GGA-PBEsol predicts that CaO<sub>9</sub>Pb<sub>2</sub>Zr<sub>3</sub> (space group Amm2, #38) (-2% strain applied along the [010] axis) has a d<sub>max</sub> from Pb to its first coordination shell of 2.344 Å and an average transverse strain of 0.715 %.
AM05 gives Bi2RuFeO6 (space group Pmm2) (remark: doubtful) a net spin moment of 0.33 μ_B/atom.
GW (G0W0 from PBE) gives cubic Cl<sub>6</sub>K<sub>2</sub>Te (under 4 GPa) a theoretical minimum direct band gap of 3.907 eV.
vdW-DF gives S<sub>2</sub>Se<sub>2</sub>VZr (space group P-3m1, #164) a volume of 24.1 Å3/atom.
GGA-PBEsol predicts that CdIn (space group Pmmn) (-1.5% biaxial strain in the (001) plane) (remark: doubtful) has an average band velocity magnitude at E<sub>F</sub> of 11.75 10⁵ m/s and an elastic strain energy of 1.351 meV per atom.
MS2 predicts that a two-dimensional (2D) nanosheet of BiGeInTe<sub>4</sub> (remark: doubtful) has an E<sub>vac</sub> − E<sub>CBM</sub> of 4.99 eV.
GGA-PBEsol gives perovskite MgGeO3 (space group Pnma) (+1% biaxial strain in the (001) plane, other dimensions held) (remark: without LO-TO splitting) a top zone-centre optical mode of 720 cm⁻¹. When unstrained MgGeO3 (R-3) is measured, the highest zone-centre phonon is 719 cm⁻¹ (powder, 293 K, Raman spectroscopy).
GGA-PBE predicts that C<sub>3</sub>N<sub>3</sub>Nb<sub>5</sub>Ti (space group Cm, #8) (-2.4% (010) biaxial strain) has a d<sub>max</sub> from Nb to its first coordination shell of 2.264 Å and an out-of-plane strain ε<sub>⊥</sub> for the (010) orientation of 1.684 %.
r²SCAN predicts that AuInO (space group Cmme, #67) (under 12 GPa) has a length of lattice vector a of 5.967 Å, a b-axis length of 8.581 Å, a cell length c of 3.951 Å, a density ρ of 10.76 g/cm^3, a mean nearest-neighbour distance of 2.089 Å and a minimum first-shell distance around In of 2.232 Å.
SevenNet-l3i5 (machine-learned potential) predicts that Co<sub>2</sub>GePt<sub>2</sub>Si<sub>3</sub> (space group Pm, #6) (remark: without LO-TO splitting) has a top zone-centre optical mode of 370 cm⁻¹.
r²SCAN predicts that NbS<sub>4</sub>V (space group P2<sub>1</sub>/c, #14) has a density ρ of 4.029 g/cm^3, a mean nearest-neighbour distance of 2.395 Å, a length of lattice vector a of 6.398 Å, a b-axis length of 6.088 Å, a cell length c of 6.402 Å and a ∠(a, c) of the conventional cell of 115.9 °.
WC predicts that WO3 (space group P4/nmm) (+1.6% biaxial strain in the (001) plane, other dimensions held) (remark: without LO-TO splitting) has a top zone-centre optical mode of 976 cm⁻¹.
GGA-PBE predicts that GePd<sub>3</sub>Si<sub>2</sub>Ti<sub>3</sub> (space group P-62m, #189) has a volume of 15.3 Å3/atom.
GGA-PBE predicts that MgZn4O5 (space group R3m) (+4.5% biaxial strain in the (0001) plane, other dimensions held) has a m<sub>e</sub>* of 0.15 m0.
GGA-PBEsol predicts that Be<sub>3</sub>O<sub>4</sub>Zn (space group I-42m, #121) has a lowest q = 0 optical phonon frequency ν<sub>opt</sub> (minus sign if imaginary) of 244.2 cm⁻¹, a relative permittivity ε<sub>r</sub> (electronic contribution, averaged over directions) of 3.479, a n<sub>avg</sub> (long-wavelength limit, mean over directions) of 1.865 and an optical birefringence (extraordinary minus ordinary) of -0.005.
GGA-PBE gives NaCl-type ErS (remark: not the ground state) a volume of 21.6 Å3/atom. Measurements on it find a volume of 20.15 Å³/atom (diffraction).
GGA-PBE gives ordered EuHg<sub>0.5</sub>Cd<sub>0.5</sub> (space group Fm-3m, #225) (fixed Eu<sub>2</sub>HgIn cell) a mean nearest-neighbour distance of 3.396 Å and an average of the 8 shortest interatomic distances from the Cd site of 3.396 Å.
rev-vdW-DF2 predicts that SbNbCl4I4 (space group Cmmm) has a volume of 32.6 Å3/atom.
PBE+D3(BJ) gives demicheleite-(Br) (BiBrS) (uniaxial [010] strain of +2.25%, laterally clamped) an elastic strain energy of 2.455 meV per atom and an applied uniaxial stress (σ > 0 for tension) of 1.343 GPa.
r²SCAN predicts that L10 TiGa (space group P4/mmm) has a near-Fermi-level density of states (DOS, window half-width ≈ 0.2 eV) of 0.629 states/eV per atom and an average band velocity magnitude at E<sub>F</sub> of 4.657 10⁵ m/s.
LAK gives Co<sub>2</sub>GeIr<sub>2</sub>Si<sub>3</sub> (space group Pm, #6) a near-Fermi-level density of states (DOS, window half-width ≈ 0.2 eV) of 0.174 states/eV per atom.
GGA-PBE gives BaSr2P2O8 (space group R-3m) (+3% biaxial strain in the (0001) plane) a length of lattice vector a of 5.685 Å, a cell length c of 20.14 Å, a density ρ of 4.439 g/cm^3, a mean nearest-neighbour distance of 1.795 Å, a minimum first-shell distance around P of 1.555 Å and a d<sub>max</sub> from P to its first coordination shell of 1.569 Å.
rev-vdW-DF2 predicts that S<sub>5</sub>SeSn<sub>6</sub> (space group Amm2, #38) has a length of lattice vector a of 12.40 Å, a b-axis length of 4.114 Å, a cell length c of 11.57 Å, a density ρ of 5.350 g/cm^3, a mean nearest-neighbour distance of 2.628 Å and a minimum first-shell distance around Sn of 2.604 Å.
DFT-LDA predicts that In<sub>2</sub>O<sub>3</sub> (space group Pbcn, #60) (remark: doubtful: it includes the strain energy of another functional's geometry) has an energy difference ΔE with respect to the Ia-3 phase of 31.43 meV per atom.